CaSO4·2H2O gypsum: theory against experiment

Static dielectric constant: calculated: r2SCAN and r2SCAN+rVV10 6.53 | experiment: 10.3 (298 K, component 33); 5.24 (298 K, tensor component 22); 4.89 (gypsum, at 110 GHz, natural mineral); 9.9 (gypsum, largest value in the (010) plane)
Longitudinal speed of sound: calculated: r2SCAN+rVV10 5.67 km/s | experiment: 5.195 km/s (295 K, Voigt-Reuss-Hill average of measured elastic constants); 5.8 km/s (gypsum, polycrystal, pore-free evaporite rock, mean value)
Transverse speed of sound: calculated: r2SCAN+rVV10 2.83 km/s | experiment: 2.58 km/s (from the elastic moduli and density); 2.578 km/s (295 K, Voigt-Reuss-Hill average of measured elastic constants); 2.37 km/s (gypsum, polycrystal, 293 K)
Shear modulus: calculated: r2SCAN+rVV10 19 GPa | experiment: 15.4 GPa (gypsum, single crystal, 298 K); 15.7 GPa (gypsum, single crystal, 298 K)
Density: calculated: r2SCAN+D3 2.38 g/cm³; r2SCAN+rVV10 2.39 g/cm³; r2SCAN 2.34 g/cm³; derived from the RPA on the volume (on r2SCAN's orbitals) 2.338 g/cm³ | experiment: 2.32 g/cm³ (selenite (gypsum)); 2.3 g/cm³ (alabaster); 2.317 g/cm³ (gypsum, measured specific gravity)
Poisson's ratio: calculated: r2SCAN+rVV10 0.33 | experiment: 0.285 (gypsum)